Relaxed structures from a DFT study of Co on Hf's site in HfS2 (P-3m1)

They can include metastable forms and reference structures, such as a clean host or a free molecule. Learned potentials proposed many of the starting structures, and made any amorphous part.

A periodic cell (CoHf35S72, atomic moments summing to 1.1 μB), relaxed in r2SCAN+rVV10:
108
Lattice="10.8913 -6.2881 -5.8801 0 12.5762 -5.8801 10.8913 6.2881 5.8801" pbc="T T T"
Co 10.896 6.291 -11.737
S 10.897 -2.101 -7.31
S 9.082 1.04 -7.307
S 12.71 1.04 -7.307
S 7.264 4.193 -7.315
S 10.894 4.19 -7.305
S 14.524 4.195 -7.313
S 5.442 7.343 -7.307
S 9.077 7.338 -7.305
S 12.713 7.339 -7.306
S 16.347 7.345 -7.307
S 3.629 10.485 -7.308
S 7.256 10.483 -7.306
S 10.897 10.479 -7.314
S 14.535 10.482 -7.309
S 18.16 10.483 -7.309
Hf 9.101 -3.183 -5.881
Hf 7.271 -0.01 -5.876
Hf 10.896 -0.012 -5.871
Hf 5.448 3.145 -5.879
Hf 9.077 3.14 -5.876
Hf 12.711 3.14 -5.876
Hf 3.627 6.3 -5.877
Hf 7.258 6.29 -5.876
Hf 10.896 6.29 -5.872
Hf 14.531 6.293 -5.875
Hf 18.162 6.303 -5.877
Hf 5.437 9.439 -5.87
Hf 9.076 9.437 -5.876
Hf 12.716 9.437 -5.875
Hf 16.352 9.441 -5.869
Hf 10.896 12.576 -5.879
Hf 14.54 12.573 -5.877
Hf 18.201 12.577 -5.877
S 10.896 -4.359 -4.524
S 1.677 11.613 -4.522
S 20.112 11.61 -4.518
S 9.09 -1.076 -4.444
S 12.701 -1.079 -4.443
S 7.261 2.089 -4.445
S 10.894 2.095 -4.444
S 14.527 2.088 -4.446
S 5.441 5.242 -4.445
S 9.076 5.239 -4.445
S 12.714 5.239 -4.444
S 16.347 5.243 -4.445
S 3.612 8.407 -4.444
S 7.263 8.385 -4.444
S 10.897 8.389 -4.444
S 14.527 8.387 -4.441
S 18.174 8.407 -4.441
S 5.418 11.536 -4.443
S 9.073 11.535 -4.446
S 12.716 11.534 -4.444
S 16.37 11.535 -4.44
S 1.674 0.966 -1.351
S 5.42 1.046 -1.434
S 9.074 1.042 -1.43
S 12.718 1.042 -1.43
S 16.369 1.043 -1.431
S 20.114 0.966 -1.35
S 3.613 4.169 -1.434
S 7.262 4.191 -1.433
S 10.895 4.188 -1.432
S 14.527 4.192 -1.433
S 18.176 4.17 -1.431
S 5.441 7.334 -1.431
S 9.076 7.338 -1.432
S 12.714 7.34 -1.432
S 16.349 7.335 -1.431
S 7.263 10.49 -1.43
S 10.896 10.483 -1.432
S 14.528 10.489 -1.432
S 9.089 13.65 -1.432
S 12.702 13.651 -1.433
S 10.893 16.931 -1.354
Hf 3.59 0.006 0
Hf 7.249 0.002 0.003
Hf 1.801 3.105 -0.001
Hf 5.439 3.14 -0.002
Hf 9.075 3.141 -0.001
Hf 12.714 3.141 -0.001
Hf 16.349 3.139 -0.002
Hf 3.628 6.276 0.003
Hf 7.259 6.286 -0.001
Hf 10.896 6.288 -0.003
Hf 14.531 6.288 -0.001
Hf 5.45 9.433 0.001
Hf 9.079 9.438 -0.001
Hf 12.713 9.439 -0.001
Hf 10.896 12.589 -0.003
Hf 9.104 15.759 0.001
Hf 12.683 15.759 -0.001
S 3.631 2.097 1.437
S 7.256 2.096 1.433
S 10.895 2.097 1.437
S 14.533 2.093 1.433
S 18.16 2.095 1.434
S 5.444 5.235 1.434
S 9.077 5.239 1.429
S 12.714 5.24 1.429
S 16.345 5.236 1.433
S 7.266 8.383 1.437
S 10.896 8.388 1.428
S 14.524 8.384 1.439
S 9.082 11.537 1.432
S 12.708 11.536 1.434
S 10.895 14.676 1.436

A periodic cell (CoHf17S36, charge +1), relaxed in HSE06 with forces of up to 0.11 eV/Å left:
54
Lattice="10.8913 0 0 5.4457 9.4321 0 0 0 11.7602" pbc="T T T"
Hf 5.499 3.121 0.039
Hf 7.252 6.317 0.034
Hf 3.713 6.412 0.004
Hf 9.102 9.411 0.258
S 11.168 1.695 0.884
S 9.105 5.109 1.335
S 7.404 2.112 1.372
S 5.456 5.234 1.432
S 7.037 8.353 1.392
S 14.556 8.397 1.438
S 3.646 2.197 1.473
S 12.707 5.303 1.464
S 10.908 8.361 1.519
S 1.821 1.051 4.445
S 5.45 1.062 4.45
S 9.089 1.059 4.437
S 10.893 4.192 4.439
S 9.068 7.344 4.436
S 12.72 7.347 4.435
S 3.646 4.197 4.462
S 7.266 4.204 4.459
S 5.46 7.341 4.45
Hf 0.004 0.003 5.879
Hf 3.64 0.001 5.877
Hf 7.27 0.009 5.874
Hf 1.82 3.149 5.88
Hf 5.46 3.149 5.896
Hf 9.078 3.148 5.883
Hf 3.642 6.306 5.879
Hf 7.267 6.301 5.888
Hf 10.894 6.303 5.859
S 3.633 2.094 7.32
S 7.275 2.091 7.322
S 10.896 2.098 7.316
S 9.091 5.25 7.307
S 5.45 5.252 7.322
S 12.705 5.254 7.298
S 7.268 8.402 7.323
S 10.904 8.39 7.303
S 14.522 8.397 7.308
S 7.233 4.186 10.246
S 3.72 4.214 10.289
S 10.972 4.261 10.287
S 12.715 7.331 10.332
S 5.45 7.354 10.322
S 9.156 0.852 10.35
S 5.327 1.004 10.419
S 9.045 7.462 10.399
S 1.343 1.08 10.865
Hf 9.044 3.138 11.5
Hf 7.308 0.001 11.724
Hf 1.986 3.439 11.737
Hf 10.859 6.326 11.732
Co 5.268 9.108 11.758

A periodic cell (CoHf17S36, charge -1), relaxed in HSE06:
54
Lattice="10.8913 0 0 5.4457 9.4321 0 0 0 11.7602" pbc="T T T"
Co 0.005 0 0.001
Hf 9.113 3.097 0.001
Hf 12.673 3.09 -0.001
Hf 3.676 6.341 -0.001
Hf 9.011 9.423 0.001
Hf 10.9 6.297 0.059
S 10.893 1.938 1.348
S 7.124 8.458 1.349
S 3.643 2.099 1.413
S 7.251 2.105 1.413
S 5.454 5.228 1.418
S 9.067 5.232 1.436
S 12.725 5.231 1.432
S 10.896 8.408 1.435
S 14.666 8.462 1.352
S 9.076 1.05 4.448
S 10.893 4.187 4.442
S 5.446 7.338 4.449
S 9.073 7.339 4.447
S 12.713 7.338 4.442
S 1.815 1.05 4.45
S 5.449 1.055 4.455
S 3.634 4.191 4.454
S 7.259 4.188 4.454
Hf 3.63 0.003 5.881
Hf 7.266 0 5.879
Hf 10.89 0.002 5.88
Hf 1.815 3.143 5.881
Hf 5.445 3.146 5.893
Hf 9.08 3.142 5.88
Hf 3.633 6.29 5.88
Hf 7.258 6.287 5.88
Hf 10.896 6.286 5.868
S 3.627 2.096 7.319
S 7.265 2.094 7.316
S 10.893 2.097 7.312
S 5.444 5.245 7.319
S 9.081 5.242 7.305
S 12.706 5.242 7.307
S 7.261 8.384 7.308
S 10.893 8.379 7.304
S 14.523 8.382 7.311
S 5.451 1.027 10.33
S 3.614 4.206 10.324
S 7.279 4.201 10.325
S 10.895 4.212 10.343
S 9.092 7.326 10.339
S 12.702 7.328 10.344
S 1.682 0.968 10.41
S 9.222 0.973 10.412
S 5.455 7.495 10.414
Hf 5.442 3.142 11.701
Hf 7.338 0.001 11.759
Hf 7.24 6.336 11.759

A periodic cell (CoHf17S36, charge -2, net moment 1 μB), relaxed in HSE06:
54
Lattice="10.8913 0 0 5.4457 9.4321 0 0 0 11.7602" pbc="T T T"
Co 0.004 0 0
Hf 9.111 3.099 0.001
Hf 12.675 3.094 0
Hf 9.015 9.424 0.002
Hf 10.902 6.298 0.06
S 10.894 1.938 1.341
S 7.125 8.461 1.342
S 14.666 8.463 1.343
S 3.642 2.099 1.411
S 7.25 2.104 1.409
S 5.452 5.225 1.413
S 9.069 5.231 1.434
S 12.723 5.232 1.432
S 10.897 8.405 1.435
S 1.817 1.059 4.444
S 5.448 1.065 4.446
S 9.075 1.059 4.443
S 3.636 4.198 4.445
S 7.256 4.197 4.445
S 10.892 4.196 4.435
S 5.446 7.344 4.445
S 9.072 7.348 4.437
S 12.713 7.348 4.435
Hf 0 0.001 5.88
Hf 3.632 0.001 5.88
Hf 7.263 0.001 5.88
Hf 1.817 3.144 5.881
Hf 5.446 3.145 5.893
Hf 9.077 3.144 5.88
Hf 3.632 6.287 5.88
Hf 7.261 6.286 5.88
Hf 10.894 6.288 5.868
S 3.628 2.085 7.326
S 7.266 2.084 7.325
S 10.893 2.089 7.316
S 5.446 5.235 7.326
S 9.083 5.233 7.314
S 12.704 5.234 7.315
S 7.264 8.373 7.315
S 10.893 8.37 7.314
S 14.521 8.373 7.316
S 5.451 1.03 10.329
S 3.618 4.204 10.324
S 7.277 4.199 10.327
S 10.895 4.212 10.348
S 9.094 7.329 10.344
S 12.703 7.33 10.348
S 1.681 0.968 10.419
S 9.221 0.971 10.419
S 5.453 7.496 10.421
Hf 5.441 3.14 11.699
Hf 7.334 0.003 11.758
Hf 3.674 6.337 11.759
Hf 7.242 6.332 11.758

A periodic cell (CoHf17S36, charge -2, net moment 3 μB), relaxed in HSE06 with forces of up to 0.12 eV/Å left:
54
Lattice="10.8913 0 0 5.4457 9.4321 0 0 0 11.7602" pbc="T T T"
Hf 7.346 0.004 0.002
Hf 9.124 3.069 -0.001
Hf 3.679 6.36 0.004
Hf 7.218 6.363 0.001
Hf 10.903 6.289 0.069
S 3.646 2.107 1.428
S 7.252 2.109 1.433
S 10.896 2.089 1.428
S 5.45 5.215 1.431
S 9.06 5.231 1.413
S 12.734 5.224 1.422
S 7.259 8.39 1.427
S 10.892 8.407 1.42
S 14.528 8.388 1.431
S 3.635 4.191 4.449
S 7.26 4.192 4.449
S 10.893 4.191 4.449
S 5.447 7.335 4.45
S 9.078 7.337 4.448
S 12.709 7.338 4.447
S 1.819 1.052 4.451
S 5.447 1.052 4.45
S 9.077 1.051 4.451
Hf 0.002 -0.001 5.88
Hf 3.632 0 5.88
Hf 7.262 0.001 5.88
Hf 1.817 3.145 5.882
Hf 5.447 3.145 5.887
Hf 9.077 3.145 5.881
Hf 3.632 6.288 5.878
Hf 7.263 6.288 5.879
Hf 10.894 6.288 5.873
S 3.632 2.094 7.312
S 7.263 2.095 7.313
S 10.892 2.096 7.309
S 5.447 5.241 7.311
S 9.08 5.242 7.31
S 12.706 5.242 7.311
S 7.264 8.382 7.31
S 10.893 8.38 7.309
S 14.521 8.381 7.309
S 1.815 1.047 10.326
S 5.451 1.023 10.335
S 9.085 1.045 10.33
S 3.618 4.205 10.342
S 7.283 4.204 10.345
S 10.892 4.211 10.329
S 5.448 7.345 10.33
S 9.096 7.324 10.335
S 12.701 7.331 10.334
Hf 5.449 3.137 11.692
Co 0.003 0.001 11.759
Hf 3.552 0.003 11.758
Hf 1.776 3.072 11.756

A periodic cell (CoHf17S36, charge +1), relaxed in DD-RSH-CAM:
54
Lattice="10.8913 0 0 5.4457 9.4321 0 0 0 11.7602" pbc="T T T"
Hf 5.502 3.123 0.044
Hf 7.252 6.308 0.041
Hf 3.704 6.404 0.004
Hf 9.096 9.41 0.27
S 11.181 1.712 0.888
S 9.106 5.102 1.34
S 7.405 2.107 1.373
S 5.45 5.23 1.447
S 7.048 8.352 1.403
S 14.55 8.398 1.441
S 3.648 2.199 1.483
S 12.704 5.305 1.473
S 10.913 8.36 1.525
S 1.821 1.058 4.435
S 5.451 1.064 4.441
S 9.09 1.063 4.431
S 3.64 4.196 4.447
S 10.899 4.189 4.426
S 5.457 7.34 4.449
S 9.073 7.344 4.438
S 12.719 7.342 4.431
S 7.263 4.199 4.451
Hf 0.007 0.007 5.879
Hf 3.638 0.01 5.878
Hf 7.269 0.006 5.871
Hf 1.822 3.153 5.879
Hf 5.451 3.153 5.893
Hf 9.084 3.155 5.882
Hf 3.638 6.296 5.879
Hf 7.267 6.295 5.89
Hf 10.899 6.293 5.864
S 3.63 2.1 7.332
S 7.274 2.096 7.321
S 10.9 2.103 7.324
S 12.709 5.249 7.312
S 5.449 5.251 7.329
S 9.092 5.251 7.32
S 7.269 8.4 7.328
S 10.9 8.386 7.307
S 14.526 8.392 7.31
S 7.233 4.187 10.239
S 9.153 0.856 10.339
S 3.723 4.215 10.283
S 10.97 4.262 10.276
S 5.45 7.346 10.319
S 12.707 7.325 10.319
S 5.323 1.004 10.414
S 9.041 7.462 10.398
S 1.355 1.1 10.86
Hf 9.046 3.131 11.491
Hf 1.987 3.442 11.735
Hf 10.855 6.325 11.728
Hf 12.745 9.428 11.717
Co 5.274 9.118 11.757

A periodic cell (CoHf17S36, charge +1, net moment 2 μB), relaxed in DD-RSH-CAM:
54
Lattice="10.8913 0 0 5.4457 9.4321 0 0 0 11.7602" pbc="T T T"
Hf 5.502 3.141 0.037
Hf 3.694 6.381 0.007
Co 5.225 9.02 0.006
Hf 7.267 6.325 0.072
Hf 9.07 9.426 0.291
S 11.21 1.778 0.879
S 9.132 5.1 1.346
S 7.409 2.118 1.366
S 3.672 2.222 1.502
S 5.449 5.241 1.466
S 12.687 5.309 1.484
S 7.22 8.294 1.524
S 14.392 8.32 1.495
S 10.918 8.376 1.515
S 1.826 1.053 4.442
S 5.452 1.056 4.439
S 9.088 1.053 4.429
S 3.64 4.197 4.445
S 7.267 4.202 4.439
S 10.904 4.193 4.43
S 5.455 7.344 4.443
S 9.081 7.344 4.44
S 12.724 7.343 4.434
Hf 0.01 0.008 5.88
Hf 3.642 0.008 5.882
Hf 7.27 0.011 5.873
Hf 1.826 3.149 5.88
Hf 9.08 3.15 5.869
Hf 5.457 3.151 5.88
Hf 3.643 6.296 5.879
Hf 7.269 6.296 5.881
Hf 10.897 6.297 5.866
S 3.639 2.102 7.326
S 7.274 2.1 7.313
S 10.895 2.107 7.314
S 5.453 5.248 7.316
S 9.091 5.248 7.309
S 12.712 5.251 7.31
S 7.268 8.396 7.324
S 10.906 8.387 7.311
S 14.527 8.392 7.312
S 9.017 0.959 10.247
S 7.242 4.208 10.249
S 3.731 4.201 10.272
S 10.974 4.292 10.255
S 5.462 7.173 10.273
S 12.716 7.325 10.311
S 5.303 1.027 10.415
S 9.039 7.472 10.405
S 1.394 1.157 10.86
Hf 9.059 3.132 11.475
Hf 7.284 0.016 11.698
Hf 12.877 3.444 11.736
Hf 10.859 6.334 11.737

A periodic cell (CoHf17S36, net moment 1 μB), relaxed in DD-RSH-CAM with forces of up to 0.12 eV/Å left:
54
Lattice="10.8913 0 0 5.4457 9.4321 0 0 0 11.7602" pbc="T T T"
Hf 12.689 3.124 0.01
Hf 10.9 6.294 0.02
Hf 9.109 3.143 0.075
Hf 12.721 9.423 0.059
S 7.195 8.429 1.33
S 10.893 1.997 1.381
S 3.632 2.081 1.417
S 5.466 5.246 1.418
S 12.728 5.238 1.438
S 9.06 5.282 1.449
S 14.604 8.44 1.383
S 7.247 2.116 1.464
S 10.863 8.391 1.453
S 1.817 1.046 4.44
S 9.077 1.047 4.442
S 5.446 1.056 4.449
S 7.253 4.186 4.449
S 10.892 4.184 4.436
S 5.447 7.335 4.438
S 9.068 7.341 4.431
S 12.717 7.341 4.432
S 3.641 4.185 4.45
Hf 7.26 0.001 5.878
Hf 1.818 3.143 5.88
Hf 5.449 3.142 5.899
Hf 9.074 3.144 5.878
Hf 3.633 6.287 5.879
Hf 7.262 6.285 5.88
Hf 10.892 6.29 5.862
Hf 5.446 9.429 5.879
Hf 9.081 9.43 5.881
S 3.625 2.09 7.329
S 7.27 2.089 7.33
S 10.893 2.095 7.318
S 5.447 5.246 7.325
S 9.085 5.244 7.308
S 12.701 5.245 7.309
S 7.263 8.383 7.316
S 10.894 8.377 7.311
S 14.521 8.383 7.317
S 5.479 1.047 10.314
S 3.617 4.187 10.325
S 7.296 4.157 10.322
S 10.886 4.201 10.343
S 9.111 7.318 10.296
S 12.708 7.351 10.341
S 1.746 0.992 10.379
S 9.151 1.009 10.435
S 5.452 7.42 10.37
Hf 3.626 0.003 11.704
Hf 5.453 3.147 11.745
Hf 3.653 6.316 11.748
Hf 7.245 6.302 11.692
Co 5.452 9.426 11.749

A periodic cell (CoHf17S36, net moment 5 μB), relaxed in DD-RSH-CAM:
54
Lattice="10.8913 0 0 5.4457 9.4321 0 0 0 11.7602" pbc="T T T"
Co 0.005 0 -0.001
Hf 1.803 3.119 0.005
Hf 10.895 6.29 0.021
Hf 9.112 3.132 0.06
Hf 12.729 9.423 0.053
S 3.641 2.088 1.422
S 10.898 2.057 1.422
S 5.462 5.238 1.425
S 12.723 5.233 1.433
S 9.059 5.272 1.439
S 7.221 8.409 1.37
S 10.86 8.393 1.442
S 14.554 8.403 1.414
S 7.253 2.11 1.459
S 1.814 1.049 4.439
S 9.081 1.048 4.441
S 3.634 4.186 4.45
S 10.895 4.184 4.436
S 5.446 7.338 4.439
S 9.072 7.34 4.435
S 12.713 7.338 4.434
S 5.447 1.051 4.452
S 7.26 4.187 4.452
Hf 0.002 0.001 5.88
Hf 3.628 0 5.881
Hf 1.815 3.141 5.881
Hf 5.447 3.144 5.895
Hf 9.082 3.141 5.88
Hf 3.632 6.289 5.879
Hf 7.261 6.29 5.881
Hf 10.893 6.285 5.865
Hf 12.712 9.431 5.878
S 3.625 2.093 7.327
S 7.27 2.092 7.324
S 10.895 2.094 7.324
S 5.447 5.247 7.323
S 9.081 5.242 7.309
S 12.705 5.242 7.311
S 7.259 8.384 7.319
S 10.892 8.38 7.307
S 14.527 8.383 7.319
S 1.79 1.029 10.345
S 5.482 1.044 10.316
S 3.623 4.192 10.328
S 7.292 4.162 10.322
S 10.887 4.197 10.335
S 9.1 7.326 10.304
S 12.707 7.348 10.338
S 5.449 7.375 10.34
S 9.127 1.026 10.391
Hf 3.617 0.015 11.706
Hf 5.457 3.145 11.74
Hf 7.237 6.303 11.701
Hf 3.651 6.313 11.755

A periodic cell (CoHf17S36, charge -2, net moment 1 μB), relaxed in DD-RSH-CAM:
54
Lattice="10.8913 0 0 5.4457 9.4321 0 0 0 11.7602" pbc="T T T"
Hf 3.575 0 0.008
Hf 9.108 3.095 -0.001
Hf 12.677 3.096 0.005
Hf 7.234 6.336 0.001
Hf 10.901 6.285 0.062
S 10.895 1.981 1.37
S 3.654 2.112 1.42
S 7.253 2.102 1.421
S 5.446 5.22 1.417
S 9.058 5.226 1.435
S 12.737 5.229 1.438
S 7.166 8.441 1.372
S 10.899 8.407 1.434
S 14.634 8.447 1.359
S 1.816 1.055 4.435
S 5.444 1.057 4.442
S 9.079 1.055 4.436
S 3.633 4.2 4.445
S 7.26 4.203 4.445
S 10.893 4.198 4.434
S 5.447 7.349 4.434
S 9.074 7.349 4.429
S 12.71 7.35 4.431
Hf 0.003 -0.001 5.88
Hf 7.266 0.001 5.88
Hf 1.813 3.137 5.881
Hf 5.447 3.142 5.891
Hf 9.08 3.139 5.881
Hf 3.634 6.295 5.878
Hf 7.261 6.297 5.879
Hf 10.892 6.29 5.868
Hf 9.072 9.43 5.88
S 3.628 2.081 7.329
S 7.267 2.083 7.329
S 10.893 2.082 7.326
S 5.449 5.236 7.325
S 9.079 5.232 7.316
S 12.706 5.232 7.314
S 7.262 8.377 7.327
S 10.893 8.374 7.318
S 14.525 8.378 7.324
S 5.445 1.023 10.32
S 3.617 4.201 10.326
S 7.287 4.207 10.323
S 10.895 4.206 10.341
S 9.097 7.331 10.348
S 12.692 7.329 10.341
S 1.709 0.989 10.399
S 9.179 0.994 10.386
S 5.448 7.454 10.388
Hf 5.455 3.138 11.699
Co 0.004 0.001 11.759
Hf 7.324 0.009 11.752
Hf 3.669 6.337 11.755

A periodic cell (CoHf17S36, charge -2, net moment 3 μB), relaxed in DD-RSH-CAM with forces of up to 0.12 eV/Å left:
54
Lattice="10.8913 0 0 5.4457 9.4321 0 0 0 11.7602" pbc="T T T"
Co 0.005 -0.001 0.001
Hf 3.675 6.352 0.002
Hf 7.228 6.359 0.001
Hf 9.007 9.425 0
Hf 12.785 9.431 0.001
Hf 10.896 6.298 0.064
S 3.644 2.1 1.43
S 7.247 2.109 1.429
S 10.898 2.111 1.44
S 5.455 5.22 1.434
S 9.067 5.231 1.42
S 12.723 5.231 1.425
S 7.28 8.377 1.442
S 10.896 8.408 1.433
S 14.514 8.377 1.439
S 1.819 1.047 4.445
S 5.445 1.047 4.447
S 9.079 1.048 4.447
S 7.263 4.195 4.45
S 10.893 4.193 4.448
S 5.449 7.338 4.444
S 9.077 7.338 4.441
S 12.707 7.338 4.445
S 3.632 4.192 4.451
Hf 0.004 0 5.88
Hf 7.264 0.001 5.88
Hf 1.814 3.138 5.882
Hf 5.449 3.141 5.885
Hf 9.079 3.141 5.882
Hf 3.634 6.294 5.878
Hf 7.265 6.295 5.878
Hf 10.889 6.292 5.874
Hf 9.074 9.429 5.88
S 3.632 2.092 7.314
S 7.264 2.094 7.316
S 10.891 2.094 7.316
S 5.45 5.241 7.31
S 9.077 5.239 7.312
S 12.706 5.241 7.308
S 7.263 8.384 7.317
S 10.893 8.385 7.314
S 14.524 8.386 7.313
S 5.45 1.028 10.333
S 1.834 1.053 10.324
S 9.066 1.054 10.321
S 3.614 4.205 10.331
S 7.278 4.201 10.342
S 10.894 4.221 10.327
S 5.45 7.32 10.322
S 9.095 7.323 10.322
S 12.7 7.326 10.328
Hf 5.441 3.143 11.695
Hf 1.779 3.08 11.757
Hf 9.123 3.075 11.759

A periodic cell (CoHf17S36, net moment 1 μB), relaxed in HSE06:
54
Lattice="10.8913 0 0 5.4457 9.4321 0 0 0 11.7602" pbc="T T T"
Hf 10.905 6.293 0.025
Hf 12.734 9.429 0.017
S 10.889 1.896 1.261
S 7.142 8.435 1.346
S 14.674 8.453 1.331
S 3.629 2.09 1.414
S 7.251 2.109 1.423
S 5.456 5.224 1.422
S 9.077 5.233 1.436
S 12.726 5.217 1.426
S 10.896 8.388 1.445
S 1.817 1.045 4.44
S 9.086 1.044 4.437
S 5.449 1.053 4.449
S 10.898 4.177 4.436
S 5.45 7.332 4.443
S 9.073 7.336 4.432
S 12.722 7.336 4.433
S 3.641 4.183 4.457
S 7.26 4.184 4.455
Hf 1.82 3.138 5.882
Hf 5.451 3.14 5.898
Hf 9.08 3.138 5.877
Hf 3.637 6.285 5.88
Hf 7.266 6.286 5.879
Hf 10.894 6.285 5.856
Hf 5.451 9.428 5.877
Hf 9.08 9.426 5.875
Hf 12.712 9.43 5.871
S 3.628 2.083 7.321
S 7.274 2.085 7.321
S 10.895 2.089 7.318
S 5.452 5.245 7.322
S 9.089 5.239 7.302
S 12.702 5.241 7.303
S 7.265 8.382 7.311
S 10.898 8.375 7.298
S 14.525 8.384 7.312
S 5.458 1.023 10.326
S 3.626 4.191 10.306
S 7.272 4.187 10.312
S 10.89 4.208 10.326
S 9.096 7.319 10.33
S 12.715 7.338 10.337
S 1.67 0.944 10.441
S 5.465 7.466 10.4
S 9.247 0.959 10.477
Hf 1.815 3.134 11.735
Hf 5.44 3.139 11.727
Hf 9.076 3.149 11.756
Hf 3.674 6.331 11.754
Hf 7.243 6.325 11.753
Co 5.469 9.382 11.757
Hf 9.035 9.418 11.757

A periodic cell (CoHf17S36, net moment 1 μB), relaxed in HSE06:
54
Lattice="10.8913 0 0 5.4457 9.4321 0 0 0 11.7602" pbc="T T T"
Hf 10.901 6.281 0.016
Hf 9.046 9.42 0.003
Hf 12.733 9.427 0.002
S 10.897 1.933 1.334
S 14.656 8.452 1.349
S 3.64 2.09 1.419
S 7.264 2.094 1.421
S 5.455 5.225 1.419
S 9.075 5.228 1.432
S 12.729 5.224 1.43
S 7.142 8.445 1.357
S 10.898 8.386 1.434
S 1.821 1.045 4.445
S 9.08 1.045 4.444
S 5.452 1.051 4.449
S 3.64 4.185 4.449
S 7.26 4.184 4.449
S 10.898 4.181 4.433
S 5.45 7.331 4.445
S 9.076 7.335 4.436
S 12.718 7.334 4.433
Hf 1.819 3.14 5.877
Hf 5.449 3.14 5.892
Hf 9.083 3.14 5.876
Hf 3.635 6.284 5.877
Hf 7.265 6.282 5.878
Hf 10.898 6.282 5.861
Hf 5.45 9.428 5.876
Hf 9.081 9.428 5.877
Hf 12.713 9.427 5.875
S 3.629 2.089 7.319
S 7.273 2.087 7.317
S 10.896 2.092 7.309
S 5.449 5.242 7.32
S 9.089 5.239 7.305
S 12.706 5.238 7.306
S 7.266 8.379 7.308
S 10.897 8.371 7.303
S 14.526 8.378 7.309
S 5.451 1.022 10.325
S 3.63 4.189 10.319
S 7.274 4.19 10.319
S 10.896 4.192 10.329
S 9.089 7.323 10.334
S 12.71 7.327 10.334
S 1.689 0.968 10.41
S 9.219 0.966 10.413
S 5.456 7.467 10.394
Hf 5.452 3.135 11.737
Hf 1.813 3.128 11.751
Hf 9.089 3.126 11.755
Hf 3.661 6.315 11.751
Hf 7.251 6.309 11.755
Co 5.451 9.427 11.755

A periodic cell (CoHf17S36, charge -1), relaxed in HSE06:
54
Lattice="10.8913 0 0 5.4457 9.4321 0 0 0 11.7602" pbc="T T T"
Co 0.004 0 0
Hf 10.912 6.307 0.043
Hf 9.024 9.41 0.041
Hf 9.109 3.132 0.058
Hf 12.655 3.121 0.095
S 14.65 8.445 1.313
S 7.243 2.09 1.427
S 5.444 5.234 1.395
S 9.058 5.273 1.437
S 12.751 5.289 1.436
S 7.18 8.405 1.37
S 10.921 8.401 1.443
S 3.652 2.092 1.452
S 10.884 2.096 1.463
S 1.819 1.046 4.448
S 5.447 1.05 4.45
S 9.077 1.048 4.449
S 10.895 4.193 4.447
S 5.45 7.338 4.445
S 9.074 7.34 4.44
S 12.711 7.339 4.441
S 3.634 4.191 4.453
S 7.261 4.191 4.451
Hf 0.003 0 5.88
Hf 7.263 -0.001 5.88
Hf 1.815 3.14 5.882
Hf 5.448 3.142 5.888
Hf 9.08 3.143 5.881
Hf 3.635 6.292 5.878
Hf 7.263 6.292 5.879
Hf 10.89 6.293 5.872
Hf 9.077 9.43 5.88
S 3.629 2.091 7.319
S 7.266 2.093 7.317
S 10.892 2.095 7.315
S 5.448 5.242 7.313
S 9.08 5.242 7.31
S 12.705 5.242 7.306
S 7.263 8.384 7.313
S 10.893 8.383 7.312
S 14.523 8.386 7.312
S 5.424 1.032 10.321
S 3.592 4.146 10.323
S 7.287 4.161 10.321
S 5.461 7.337 10.296
S 9.1 7.341 10.33
S 12.694 7.337 10.306
S 1.697 0.986 10.449
S 9.164 1.026 10.391
S 10.901 4.202 10.367
Hf 7.321 0.018 11.72
Hf 5.432 3.13 11.717
Hf 3.691 6.313 11.665
Hf 7.235 6.301 11.702

A periodic cell (CoHf17S36, net moment 1 μB), relaxed in DD-RSH-CAM with forces of up to 0.17 eV/Å left:
54
Lattice="10.8913 0 0 5.4457 9.4321 0 0 0 11.7602" pbc="T T T"
Hf 5.442 3.147 0.011
Hf 7.258 0 0.061
Hf 9.029 9.414 0.101
S 10.896 1.978 1.252
S 5.44 5.264 1.412
S 9.078 5.252 1.437
S 12.727 5.264 1.419
S 14.565 8.385 1.384
S 3.62 2.13 1.457
S 7.263 2.131 1.454
S 7.253 8.345 1.45
S 10.902 8.383 1.482
S 1.817 1.054 4.44
S 9.084 1.053 4.437
S 10.896 4.182 4.435
S 5.449 7.332 4.446
S 9.077 7.332 4.439
S 12.715 7.333 4.438
S 5.448 1.056 4.452
S 3.636 4.188 4.455
S 7.261 4.19 4.453
Hf 1.819 3.143 5.887
Hf 5.449 3.148 5.897
Hf 9.08 3.145 5.882
Hf 3.636 6.288 5.886
Hf 7.265 6.29 5.886
Hf 10.893 6.286 5.87
Hf 5.45 9.431 5.875
Hf 9.076 9.426 5.876
Hf 12.714 9.428 5.872
S 3.629 2.086 7.326
S 7.272 2.087 7.325
S 10.893 2.091 7.321
S 5.451 5.244 7.325
S 9.085 5.241 7.316
S 12.705 5.242 7.316
S 7.264 8.387 7.318
S 10.897 8.381 7.306
S 14.527 8.388 7.317
S 5.469 7.267 10.239
S 3.635 4.17 10.286
S 7.26 4.176 10.298
S 10.887 4.234 10.317
S 9.085 7.376 10.334
S 12.698 7.376 10.318
S 1.725 1.023 10.441
S 5.434 1.036 10.372
S 9.171 1.022 10.444
Hf 12.739 3.228 11.746
Hf 7.225 6.345 11.722
Hf 3.692 6.351 11.675
Co 5.479 9.253 11.749
Hf 9.038 3.229 11.755
Hf 10.897 6.309 11.756
